Calculated properties

We ran HISS on Zn3Al in P-6m2 and found that its calculated band gap is 0.00 eV. We ran DFT (PBEsol) on CaAgAs in P63mc (remark: doubtful: the gap is so narrow that the bands may be crossed or inverted) and found that its calculated band gap is 0.11 eV. When CaLaNi2As2 in P-3m1 is calculated with HSE06 hybrid DFT, the calculated band gap is 0.00 eV. When ordered AlAs0.75Sb0.25 in P3m1 (on the lattice of Ga4As3Sb) is calculated with B1WC, the calculated band gap is 1.43 eV. When unstrained Cu2GeS3 (Cc) is measured, the band gap is 1.59 eV (exciton photoluminescence). When monoclinic copper germanium sulphide in Cc (+1.5% biaxial strain in the (001) plane) is calculated with TASK, the calculated band gap is 0.67 eV. We ran TPSSh on AgTl2TaO4 in Cm (on the lattice of KTl2TaO4) and found that its calculated band gap is 3.50 eV. We ran vdW-DF3-opt1 on Mg2ScAu in F-43m and found that its calculated band gap is 0.00 eV. Experiment gives SnPbS2 (Pnma) an optical gap of 1.05 eV. When SnPbS2 in Pm is calculated with rev-vdW-DF2, the calculated band gap is 0.66 eV. We ran HSEsol on Rb2NaInCl4 in P2/m and found that its calculated band gap is 3.68 eV. When NbReSeTe3 in P3m1 is calculated with vdW-DF-C09, the calculated band gap is 0.00 eV. When AlBiSe in P21/m is calculated with v2-sregTM, the calculated band gap is 0.56 eV. In experiments on In2O3 (Ia-3) at ambient pressure, the band gap is 2.6 eV. We ran mBEEF on indium sesquioxide in P63/mmc (at 6 GPa) and found that its calculated band gap is 1.49 eV. We ran r2SCAN meta-GGA on Zr2Ir3In2 in R-3m and found that its calculated band gap is 0.00 eV. When Mg2STe in I-42d is calculated with TASK, the calculated band gap is 4.32 eV. When Mg6Te5S in Pm is calculated with HSE06 hybrid DFT, the calculated band gap is 2.85 eV. We ran r2SCAN meta-GGA on MgAuAl in F-43m and found that its calculated band gap is 0.00 eV.